Calculated properties

Ta3TeBr7 (Cm) by HSE06 -> calculated least direct gap 1.46 eV, calculated band gap with spin-orbit coupling 1.45 eV, calculated least direct gap with spin-orbit coupling 1.45 eV
MgSbAsO6 (P-31c) by HSE06 -> calculated least direct gap 4.73 eV, calculated band gap with spin-orbit coupling 4.65 eV, calculated least direct gap with spin-orbit coupling 4.73 eV
ordered SrTe0.75Se0.25 (P2/c) by HSE06 -> calculated least direct gap 2.50 eV, calculated band gap with spin-orbit coupling 2.23 eV, calculated least direct gap with spin-orbit coupling 2.23 eV
RbTlHg2Se4 (I222) by HSE06 -> calculated least direct gap 2.09 eV, calculated band gap with spin-orbit coupling 1.92 eV, calculated least direct gap with spin-orbit coupling 2.01 eV
CsAu(SO4)2 (P21/c) by HSE06 -> calculated least direct gap 3.42 eV, calculated band gap with spin-orbit coupling 3.49 eV, calculated least direct gap with spin-orbit coupling 3.49 eV
C11H17NO3S (P-1) by HSE06 -> calculated least direct gap 5.10 eV, calculated band gap with spin-orbit coupling 5.10 eV
PuBr4 (C2/c) by HSE06 -> calculated least direct gap 1.55 eV
YZnAsO (P4/nmm) by HSE06 -> calculated least direct gap 1.81 eV, calculated band gap with spin-orbit coupling 1.72 eV [experiment: band gap 1.9 eV (optical)]
Cs3VO(CO3)(O2)2 (Cm) by GW (G₀W₀@r2SCAN) -> calculated least direct gap 5.57 eV, quasiparticle weight at valence top 0.75, quasiparticle weight at conduction bottom 0.75, calculated band gap with spin-orbit coupling 5.45 eV, calculated least direct gap with spin-orbit coupling 5.57 eV
BiInV2O8 (P-3m1) by r2SCAN -> calculated least direct gap 3.39 eV, calculated band gap with spin-orbit coupling 2.63 eV
NaLiTiS3 (P2_1/m) by HSE06 -> calculated least direct gap 1.84 eV, calculated band gap with spin-orbit coupling 1.70 eV
ordered Ba0.25Ca0.75CO3 (R32) by HSE06 -> calculated least direct gap 6.76 eV, calculated band gap with spin-orbit coupling 6.72 eV
C6H8N2O2S (P-1) by r2SCAN+rVV10 -> calculated least direct gap 4.00 eV
Na2AuF8 (C2/m) by HSE06 -> calculated least direct gap 3.47 eV, calculated band gap with spin-orbit coupling 3.54 eV
CuHg2InS4 (Pmn21) by HSE06 -> calculated least direct gap 0.72 eV, calculated band gap with spin-orbit coupling 0.72 eV, calculated least direct gap with spin-orbit coupling 0.72 eV
AgPb4O4Cl (P4/n) by HSE06 -> calculated least direct gap 3.42 eV, calculated band gap with spin-orbit coupling 2.91 eV, calculated least direct gap with spin-orbit coupling 3.31 eV